Computed values

formula  symmetry  theory  ΔEf [eV/atom]  measured
Sc4Se3SCl4  P21/m, #11  r²SCAN+D4  -2.24  -
Sn2PbGeTe4  R3m, #160  r²SCAN+rVV10  -0.26  -
InAsSe3  Cmc21  rev-vdW-DF2  -0.31  -
zinc zirconium nitride ZnZrN2  P2/m, #10  HSE06 hybrid DFT  -0.95  -
Lu5Co4Ge10  P4/mbm  r2SCAN meta-GGA  -0.58  -
molybdenum technetium carbide Mo2Tc2C3  C2/m, #12  r2SCAN meta-GGA  0.15  -
W2ThSiC  Cmcm, #63  r2SCAN meta-GGA  -0.43  -
NbAgKCsS4  Fdd2, #43  r²SCAN+rVV10  -1.06  -
cesium rubidium telluride CsRbTe2  Pmc21, #26  r²SCAN+rVV10  -1.06  -
Sc2Hf3ZrC3N3  P3m1  r2SCAN meta-GGA  -1.61  -
rhenium boride ReB  P-6m2, #187  r2SCAN meta-GGA  -0.32  -
D024 HfPd3  P63/mmc  r2SCAN meta-GGA  -0.89  formation enthalpy -354 kJ/mol
perite BiPbO2Cl  -  r2SCAN meta-GGA  -1.43  -
MgLuLa2Si2O9F  P1, #1  r2SCAN meta-GGA  -3.52  -
YWSbO6  P212121  HSE06 hybrid DFT  -2.37  -
AlGd2O3N  I4mm, #107  r2SCAN meta-GGA  -3.06  -